Simulation summary

SbPSe (P4/nmm) by LDA -> V/N 21.1 Å3/atom
Cs2SeI6 (Fm-3m) by r2SCAN -> V/N 44.2 Å3/atom
C20H14F4O4 (P-1) by HSE06+D3(BJ) -> V/N 10.3 Å3/atom [experiment: volume = 10.13 Å³/atom (203 K, diffraction)]
wurtzite HgS by optB86b-vdW -> V/N 26.3 Å3/atom [experiment: HgS (F-43m): volume = 25.05 Å³/atom (diffraction)]
MgPb3S2SeTe (I4mm), ε_[110] = +1.6%, uniaxial by PBEsol -> V/N 27.3 Å3/atom
RhAs (Pnma) by PET-OMAD-S (machine-learned potential) -> V/N 15.3 Å3/atom [experiment: volume = 15.09 Å³/atom (diffraction)]
IrGa4Al (I4/mcm), -2.4% (001) biaxial strain by HSE06 -> V/N 16.2 Å3/atom
Pt3Cu5 (I-4m2) by EAM (force field) -> V/N 12.3 Å3/atom
AgZn2GaO4 (I-42m), under an applied pressure of 8 GPa by SevenNet-0 (machine-learned potential) -> V/N 12.4 Å3/atom
CuAgCdSiSe2Te2 (C2) by PBEsol -> V/N 26.1 Å3/atom
TiAl3Cu12 (Fmm2), ε_[100] = +0.5%, uniaxial by PET-OMAD-S (machine-learned potential) -> V/N 12.1 Å3/atom
C2F3N (Cmc2_1), under an applied pressure of 3 GPa by HSE06+D3 -> V/N 12.1 Å3/atom
Mg3HfTi2Ag6 (Cmmm), ε_[100] = +2%, uniaxial by r2SCAN -> V/N 18.1 Å3/atom
Cu2CdSiS2Se2 (C2) by PBEsol+D3 -> V/N 19.8 Å3/atom
C7H3ClN2O2 (P-1), under an applied pressure of 1.5 GPa by rVV10 -> V/N 11.1 Å3/atom [experiment: C7H3ClN2O2 (P-1) at ambient pressure: volume = 12.91 Å³/atom (294 K, diffraction)]
MgNiO2 (Pmmm) by PET-OMat-S (machine-learned potential) -> V/N 9.5 Å3/atom
ordered ZnS0.25Se0.75 (Pmn2_1) by PBEsol -> V/N 21.6 Å3/atom
Nb2WSi3C6 (P3m1) by optB86b-vdW -> V/N 12.1 Å3/atom
UV2O6 (C2/m) by MACE-MPA-0 (machine-learned potential) -> V/N 12.4 Å3/atom
HfWO5 (Pm), -1% biaxial strain in the (001) plane by PET-OMat-S (machine-learned potential) -> V/N 13.1 Å3/atom
Au3Al (I4/mmm) by PET-OMAD-S (machine-learned potential) -> V/N 16.3 Å3/atom
Ga2Al2BAs5 (R3m), ε_[0001] = -1.2%, uniaxial by PBEsol -> V/N 20.9 Å3/atom
BC2V6 (R-3), +1% (0001) biaxial strain by r2SCAN -> V/N 11.2 Å3/atom
Hf6WSi (Pm-3) by HSE06 -> V/N 20.3 Å3/atom
Ga4Al3Sb4As3 (Imm2) by PET-OMat-S (machine-learned potential) -> V/N 27.4 Å3/atom
Cs2ScI5 (P4/mmm), +1.5% uniaxial strain along [001] by LAK -> V/N 51.3 Å3/atom
HgGaC4N4S4 (I-4) by PBEsol -> V/N 21.6 Å3/atom
Li3La3Pd2PtSi3 (Imm2) by r2SCAN -> V/N 19.1 Å3/atom
ZrSnSe2Te2 (P-3m1) by rev-vdW-DF2 -> V/N 27.9 Å3/atom
La3Pd2Ge2 (Immm) by HSE06 -> V/N 25.5 Å3/atom
Ti3C2Si (P6_3/mmc), +2% (10-10) biaxial strain by HSEsol -> V/N 12.0 Å3/atom [experiment: unstrained Ti3C2Si (P63/mmc): volume = 12.06 Å³/atom (diffraction)]
5H-BaVO3 by r2SCAN -> V/N 12.6 Å3/atom